Within rev-vdW-DF2, InBiS2 [P3m1] is found to have a V/N of 36.6 A^3/atom. HfV3O8 [Immm] was studied in PET-OMat-S (machine-learned potential), where its G_H equals 105.3 GPa, its VRH-averaged elastic modulus E equals 272.0 GPa, its Hill-averaged Poisson ratio equals 0.291, its v_L (polycrystal) equals 7.842 km/s, its polycrystalline transverse sound velocity equals 4.254 km/s and its Debye temperature from elastic constants equals 637.0 K. Within DFT-PBE, HgZn2STe2 [P3m1] is found to have a unit-cell parameter a of 4.310 Å, a lattice parameter c of 10.65 Å, a ρ of 5.993 g/cm3 and a mean nearest-neighbor separation of 2.563 Å. Within HSE06@PBE, thortveitite-type In2Ge2O7 [C2/m] is found to have a computed band gap E_g of 3.75 eV. Experiment gives In2Ge2O7 (C2/m) a band gap of 4.43 eV. Within PBE+D3, SiC [R-3m] is found to have a V/N of 11.0 A^3/atom. Experimentally, SiC (27-layer polytype, R3m) has a volume of 10.34 Å³/atom (diffraction). C15 TaV2 [Fd-3m] (-1.5% uniaxial strain along [001]) was studied in DFT-PBE, where its V/N equals 15.1 A^3/atom. Measurements on unstrained TaV2 (Fd-3m) find a volume of 15.29 Å³/atom (diffraction). Within RPBE, TiN [P6_3/mmc] (remark: doubtful) is found to have a Fermi velocity averaged over the Fermi surface of 3.672 10⁵ m/s. Within B3PW91, AsI3 [R-3] (at 4 GPa) is found to have a computed band gap E_g of 2.89 eV. Experiment gives AsI3 (R-3) at ambient pressure a band gap of 2.08 eV (293 K, indirect, optical absorption). LiMnPO4 [I-4] was studied in DFT-PBE, where its ΔH_f equals -2.13 eV atom⁻¹. Sr2FeO3Cl [P4/nmm] (-1.5% uniaxial strain along [110]) was studied in DFT-PBEsol, where its unit-cell parameter a equals 3.853 Å, its lattice parameter c equals 14.39 Å, its ρ equals 4.889 g/cm3, its mean nearest-neighbor separation equals 2.238 Å, its shortest center-to-vertex distance in the Fe coordination polyhedron equals 1.914 Å and its maximum distance from Fe to its first-shell neighbors equals 1.950 Å. In the lab, unstrained Sr2FeO3Cl (P4/nmm) shows a = 3.924, c = 14.298 Å (diffraction). ordered Sn0.5Ge0.5 [R3m] (-1.6% biaxial strain in the (0001) plane) was studied in DFT-PBEsol, where its near-Fermi-level density of states (DOS, window half-width ≈ 0.2 eV) equals 0.114 states/eV per atom, its strain energy per atom equals 5.186 meV per atom and its half-trace of the in-plane stress tensor (compression negative) equals -1.750 GPa. Within DFT-PBEsol, Sr2ScNbO6 [Amm2] (-3% biaxial strain in the (010) plane) is found to have a half-trace of the in-plane stress tensor (compression negative) of -9.354 GPa.